First-principles data

When Sr2FeCuO4 (C2/m) (external pressure of 4.5 GPa) is calculated with rigid-ion Morse (force field) (remark: doubtful: it relaxed to a cell whose proportions differ from the given one's by over 8%), the volume is 13 A^3/atom. When Ga5AlN2As4 (Cm) (-1.5% axial strain in the [001] direction) is calculated with r2SCAN, the theoretical band gap E_g is 0.0 eV. When MgCd2Te3 (C2) is calculated with PBEsol, the unit-cell edge length a is 7.806 angstrom, the b is 4.480 angstrom, the unit-cell edge length c is 10.31 angstrom, the density is 5.822 g/cm^3, the mean nearest-neighbor separation is 2.823 angstrom and the conventional unit-cell parameter β is 90.06 degrees. We ran HSE06 on WMo15 (Pm-3m) and found that its Hill-averaged Poisson ratio is 0.294, its v_L (polycrystal) is 6.654 km s⁻¹, its speed of sound (shear waves, polycrystal) is 3.595 km s⁻¹ and its Θ_D (elastic) is 479.9 K. We ran HSE06 on LaTaN2O (Fmmm) (-3% axial strain in the [100] direction) and found that its theoretical band gap E_g is 1.6 eV. Measurements on unstrained LaTaN2O (monoclinic perovskite, C2/m) find a band gap of 1.95 eV (powder, UV-vis diffuse reflectance). When HfTi2SnS8 (P3m1) is calculated with HSE06, the theoretical band gap E_g is 1.2 eV. We ran HISS+SOC on Sn3Ge2Si7 (P3m1) (+2% (11-20) biaxial strain) and found that its theoretical band gap E_g is 0.7 eV. We ran r2SCAN+D3(BJ) on WHf2SSe5 (Cm) and found that its electronic density of states near the Fermi level (within about 0.2 eV) is 0.461 states/eV per atom. We ran r2SCAN on Pd3Pt9Al4 (Amm2) and found that its unit-cell edge length a is 7.892 angstrom, its b is 7.730 angstrom, its unit-cell edge length c is 7.704 angstrom, its density is 15.43 g/cm^3 and its mean nearest-neighbor separation is 2.601 angstrom. When C22H2F10O2Se3 (P-1) is calculated with SevenNet-l3i5+D3(BJ) (machine-learned potential), the formation energy is -0.4 eV/atom. We ran PBEsol on SrCaIn2Al2Te8 (P422) and found that its reciprocal of the direction-averaged inverse hole effective mass is 0.495 m₀, its Voigt–Reuss–Hill shear modulus is 15.51 GPa, its Hill-averaged Young's modulus is 39.02 GPa, its elastic modulus C11 is 41.14 GPa and its elastic modulus C12 is 19.67 GPa. We ran HSE06 on In3AlO6 (Cmc21) and found that its formation energy is -2.0 eV/atom. We ran PBEsol+DMFT on MgZrRhIn (F-43m) and found that its long-time d-shell moment in the paramagnet (maximum over sites) is 0.001 Bohr magnetons and its max. instantaneous d moment is 1.102 Bohr magnetons. When KCuH3 (P63/mmc) is calculated with PBEsol, the elastic modulus C33 is 167.5 GPa, the elastic modulus C44 is 10.77 GPa, the Hill-averaged Poisson ratio is 0.239, the v_L (polycrystal) is 4.449 km s⁻¹, the speed of sound (shear waves, polycrystal) is 2.606 km s⁻¹ and the Θ_D (elastic) is 369.9 K. When Ta5VRhNi (P1) is calculated with PET-OMat-S (machine-learned potential), the volume is 16 A^3/atom. When P2Se3S (Cm) is calculated with LDA, the theoretical minimum vertical band gap is 0.947 eV. When Sc4GaC2Bi (P-6m2) is calculated with HSE06, the softest optical mode frequency at q = 0 (negative if unstable) is 52.74 cm-1. When Ir3Rh3Pt2Al8 (Fmm2) (Fmm2 site ordering, fraction of unlike pairs = 71%) is calculated with r2SCAN+SOC (remark: doubtful: it includes the strain energy of another functional's geometry), the formation energy is -1.0 eV/atom. We ran PBEsol+DMFT on V3RuNi3Si5 (R3m) and found that its long-time d-shell moment in the paramagnet (maximum over sites) is 0.628 Bohr magnetons, its max. instantaneous d moment is 2.019 Bohr magnetons and its m*/m_band is 1.473. When C2As2F12N2Te4 (P21/c) (external pressure of 2 GPa) is calculated with HSE06+D3(BJ), the electron effective mass m* is 1.63 m₀. We ran MACE-MPA-0 (machine-learned potential) on LiYbCd (P-6m2) and found that its incompressibility is 23 GPa. We ran MACE-MPA-0 (machine-learned potential) on Cu2HgSiSeTe3 (Cm) and found that its incompressibility is 47 GPa. We ran r2SCAN on HfNiGe2 (Pmn21) and found that its longest Ge bond length in the first coordination shell is 3.057 angstrom. When TaSn2PtS8 (P2/m) is calculated with r2SCAN+rVV10 (remark: doubtful: the average over energy may be far from the value at the Fermi level itself, and can even change the other way), the electronic density of states near the Fermi level (within about 0.4 eV) is 0.230 states/eV per atom. When W4Mn3 (R-3m) is calculated with PBEsol, the speed of sound (shear waves, polycrystal) is 2.739 km s⁻¹ and the Θ_D (elastic) is 380.6 K. When B2 CsBr (-0.8% (110) biaxial strain) is calculated with HSE06 (remark: doubtful), the reciprocal of the direction-averaged inverse hole effective mass is 1.298 m₀. We ran r2SCAN on AgCu2F4 (P-42m) (external pressure of 1 GPa) and found that its electronic density of states near the Fermi level (within about 0.2 eV) is 0.479 states/eV per atom, its spin polarization near the Fermi level is -100 % and its maximum spin magnetic moment on a single atom is 0.428 Bohr magnetons. We ran r2SCAN on FeCu2Ga3 (P4/mmm) and found that its elastic modulus C33 is 187.4 GPa, its elastic modulus C44 is 76.60 GPa, its Hill-averaged Poisson ratio is 0.320, its v_L (polycrystal) is 5.111 km s⁻¹, its speed of sound (shear waves, polycrystal) is 2.631 km s⁻¹ and its Θ_D (elastic) is 376.6 K. When BaB2GeO6 (R-3) is calculated with HSE06, the volume is 12 A^3/atom. When GaAsO4 (P21/c) is calculated with r2SCAN, the incompressibility is 224 GPa. When RuF2Cl2 (Cmmm) is calculated with rVV10 (remark: not the ground state), the volume is 18 A^3/atom. When ZrICl (P1) (ordered, space group P1) is calculated with PET-MAD-S 1.6+D3(BJ) (machine-learned potential), the incompressibility is 25 GPa.